We ran r2SCAN on LiSc2MgZn2Ga4Al14 in P4mm, No. 99 and found that its E_form is -0.17 eV/atom.

When Li10Bi4Te3 in P4/mmm, No. 123 is calculated with r2SCAN+rVV10, the density is 5.35 g/cc, the formation energy ΔE_cp relative to the most competing phases is 41 meV/atom, the cohesive energy per atom is 2.77 eV/atom and the electronic density of states at the Fermi level N(E_F) is 0.17 per eV per atom.

We ran r2SCAN+rVV10 on Pb4MgSe5 in C2/m, No. 12 and found that its mean atomic volume is 27.3 Å3/atom.

We ran r2SCAN with independent particles and G0W0's gap, at 589 nm on Si3O6I in C2/m, No. 12 (gap: G0W0, wavelength: 589, thickness: 500) and found that its refractive index n at 589 nm (below the direct band gap) is 1.48 and its optical birefringence at λ = 589 nm (provided ħω is below the direct bandgap) is 0.096.

When the (103) surface of Y2O2Te in I4/mmm is calculated with r2SCAN, the surface energy per unit area is 0.80 J m⁻².

We ran HSE06 on LiZrPdIn in F-43m, No. 216 and found that its calculated minimum vertical gap between the valence and conduction bands is 1.42 eV.

When NaSrHgBi in P42/mmc, No. 131 is calculated with r2SCAN+rVV10, the K_0 is 31 GPa.

We ran r2SCAN on PtTiO4 in P21/m, No. 11 and found that its E_form is -1.92 eV/atom.

When MgAu2HfS4 in C2/c, No. 15 is calculated with HSEsol, the net magnetization is 0.00 Bohr magnetons per atom.

When Al10Si2P7 in I-4m2, No. 119 is calculated with r2SCAN, the K_0 is 86 GPa.

We ran r2SCAN on SrY2B15H2 in I4/mmm, No. 139 and found that its mean atomic volume is 10.1 Å3/atom.

We ran PBEsol on TiMo2C2 in P-3m1, No. 164 and found that its net magnetization is 0.00 Bohr magnetons per atom.

We ran rev-vdW-DF2 on Li2CaB3 in Cmcm, No. 63 and found that its mean atomic volume is 12.8 Å3/atom.

We ran r2SCAN on La4Ge3 in I-43d, No. 220 and found that its density is 6.19 g/cc, its formation energy ΔE_cp relative to the most competing phases is -49 meV/atom, its cohesive energy per atom is 4.88 eV/atom and its electronic density of states at the Fermi level N(E_F) is 0.03 per eV per atom.

We ran PBEsol on Ni12B3P in Pm, No. 6 and found that its shear modulus is 78 GPa and its E is 212 GPa.

We ran r2SCAN+U on Magnéli phase Ti7O13 (remark: without LO-TO splitting) and found that its maximum zone-center phonon frequency (no LO-TO splitting) is 809 cm^-1.

When wurtzite-kesterite Ag2ZnSiS4(011) is calculated with r2SCAN, the surface energy per unit area is 0.33 J m⁻².

When SrLaZrTaO4N2 in Pc, No. 7 is calculated with HSE06, the calculated band gap E_g is 2.35 eV.

We ran Boltzmann equation in r2SCAN on BeB2O4 in P21/c, No. 14 and found that its ratio of coherence conductivity κ_c to total lattice thermal conductivity κ_L at 300 K (BTE with the r2SCAN functional) is 0.40 %, its max-to-min anisotropy ratio of the phonon thermal conductivity at 300 K from r²SCAN BTE calculations is 1.45, its lowest principal lattice thermal conductivity at 300 K from the phonon Boltzmann equation with r2SCAN force constants is 91.66 W/mK, its mean phonon Γ/ω at 300 K (r2SCAN BTE) is 0.23 % and its r2SCAN direction-averaged lattice thermal conductivity κ_L at 300 K is 108.8 W/mK.

When zinc-blende BePo (temperature: 300, mass of: Po, mass: 79.0) is calculated with Boltzmann equation in r2SCAN+rVV10, with Po's mass set to 79, the off-diagonal share of the phonon thermal conductivity at 300 K from r2SCAN Boltzmann transport with one atomic species assigned a different mass is 0.13 %, the four-phonon contribution to the total scattering rate of heat-carrying phonons at 300 K with one element's mass modified (BTE, r2SCAN) is 38.8 %, the mean free path above which phonons carry half of the heat at 300 K (Boltzmann transport equation, r²SCAN, altered mass for one element) is 335.0 nm, the lattice thermal conductivity along the a axis at 300 K from the Boltzmann transport equation in r2SCAN with the atomic mass of one element changed is 149.96 W/mK, the b-direction κ_ph at 300 K from the Peierls–Boltzmann equation at the r²SCAN level, with one element assigned a different atomic mass is 149.96 W/mK and the phonon thermal conductivity in the c direction at 300 K from the BTE with r2SCAN force constants and one element assigned a different mass is 149.96 W/mK.

We ran r2SCAN on Ba3InP3 in Cmce, No. 64 and found that its net magnetization is 0.00 Bohr magnetons per atom.

When Cs4SnSeS3 in P-43n, No. 218 (temperature: 300) is calculated with Boltzmann equation in PET-MAD, on a structure that the potential relaxed and DFT didn't, the fractional contribution of the wave-like channel to κ_ph at T = 300 K from the BTE using a machine-learning potential (MLP) is 33.63 %, the four-phonon scattering fraction for heat-carrying phonons at 300 K (BTE, MLIP) is 9.3 %, the mean free path above which phonons carry half of the heat at 300 K (Boltzmann transport, machine-learned potential) is 33.3 nm, the lattice thermal conductivity along the a axis at 300 K from the Boltzmann transport equation with a machine learning interatomic potential is 0.42 W/mK, the lattice contribution to the thermal conductivity along b at 300 K (Boltzmann transport, ML interatomic potential) is 0.42 W/mK and the lattice contribution to the c-axis thermal conductivity at 300 K from Boltzmann transport theory with a machine learning potential (MLP) is 0.42 W/mK.

When PbTiO3(11-20) in R3m, No. 160 is calculated with r2SCAN (remark: may be polar), the surface energy per unit area is 2.65 J m⁻².

When ZnSi2PN5 in P21, No. 4 is calculated with Boltzmann equation in r2SCAN, the ratio of coherence conductivity κ_c to total lattice thermal conductivity κ_L at 300 K (BTE with the r2SCAN functional) is 1.35 %, the max-to-min anisotropy ratio of the phonon thermal conductivity at 300 K from r²SCAN BTE calculations is 1.47, the lowest principal lattice thermal conductivity at 300 K from the phonon Boltzmann equation with r2SCAN force constants is 14.07 W/mK, the mean phonon Γ/ω at 300 K (r2SCAN BTE) is 0.87 %, the orientation-averaged phonon thermal conductivity at 300 K from r²SCAN Boltzmann transport calculations is 17.87 W/mK and the average lattice thermal conductivity at 300 K for a grain size of 20 nm (r2SCAN) is 4 W/mK.

When CuAu2TaTe4 in P-42m, No. 111 is calculated with r2SCAN+rVV10, the net magnetization is 0.00 Bohr magnetons per atom.

When perovskite CaFeO3 in Pnma, No. 62 is calculated with PBEsol, the average transport spin polarization P (phonon scattering only) is -33 %, the maximum spin polarization of the phonon-limited current over all directions is 35 %, the magnitude of the mean phonon-limited current spin polarization is 33 % and the ρ_ph(300 K) along the most conductive axis is 31.82 micro-ohm cm.

As measured, BeO (alpha, P63mc) has a density of 3.03 g/cm³ (300 K). As measured, BeO (wurtzite, P63mc) has a band gap of 10.6 eV. We ran HSE06 on B1 BeO and found that its calculated minimum vertical gap between the valence and conduction bands is 10.83 eV and its density is 3.54 g/cc.

When BiCuSn3Te5 in P3m1, No. 156 is calculated with r2SCANh, the net magnetization is 0.00 Bohr magnetons per atom.

We ran r2SCAN on LiAl3O4(OH)2 in R3m, No. 160 and found that its static dielectric constant is 30.2.

When RbBaTiNbO6 in Imm2 is calculated with r2SCAN, the net magnetization is 0.00 Bohr magnetons per atom.

When Hf2Zr2CuAu(110) in Cmmm, No. 65 is calculated with r2SCAN, the vacuum work function is 3.57 eV.

We ran r2SCAN on SiB in P63/mmc, No. 194 and found that its shear modulus is 36 GPa and its E is 101 GPa.